crystal, symmetry, system, lab value, functional, result
BaSrAuGa, F-43m, (110) surface, -, r2SCAN+rVV10, surface energy 0.63 J/m2
orthorhombic BaNiO2 (barium nickel oxide), "Cmcm, No. 63", -, -, r²SCAN, density 6.04 g/cm³; energy above competing phases -80 meV/atom; cohesive energy 5.16 eV/atom
tetragonal Ra-Pd compound Ra3Pd8, "P-4m2, No. 115", -, -, r²SCAN, density 9.94 g/cm³; cohesive energy 3.76 eV/atom; states at Fermi level 0.58 per eV per atom
orthorhombic Cs2Cu7Se6 (cesium copper selenide), "C222, No. 21", -, -, r²SCAN, volume 22.5 Å³/atom
CaFeO3, Imma, -, -, r²SCAN, density 4.53 g/cm³; energy above competing phases 7 meV/atom; cohesive energy 5.32 eV/atom; states at Fermi level 0.18 per eV per atom
tetragonal La2AsTe(001) surface, "P4/mmm, No. 123", -, -, PBE, surface energy 0.42 J/m2
"C/O co-doped hBN with C occupying B sites (0,0), (1,1) and N sites (-1,-1), (0,0), (1,1) and O occupying N site (-1,0) under an applied strain of (+1.7, +1.7)%", -, -, -, ΔSCF with r2SCAN (spin-purified singlet), zero-phonon line 2.566 eV
hexagonal Pd6Si2P(11-21) surface, "P-6, No. 174", -, -, RPBE, adsorption energy of C by RPBE 3.13 eV; adsorption energy of CH3 by RPBE 0.61 eV; adsorption energy of C less that of CH3 by RPBE 2.53 eV
tetragonal Ca5Si3 (calcium silicide), "I4/mcm, No. 140", -, "formation enthalpy -442.4 kJ/mol (powder, 298 K, Knudsen effusion mass spectrometry and microbalance)", r²SCAN, formation energy -0.56 eV/atom
cubic Nb-Ir compound Nb3Ir, "Pm-3n, No. 223", point defect O_i, -, r²SCAN, binding energy of one added O atom 1.88 eV; volume that one added O atom takes up 9.8 Å³; change of the cell's net moment with one O atom added 0.00 μB
anion-first In4PAs3/AlGaSb2 interface with AlGaSb2 under +0.6% strain, -, -, -, PBEsol, size of the barrier's strain 2.27 %
Ni4B3, Pnma, -, -, r²SCAN, calculated band gap 0.00 eV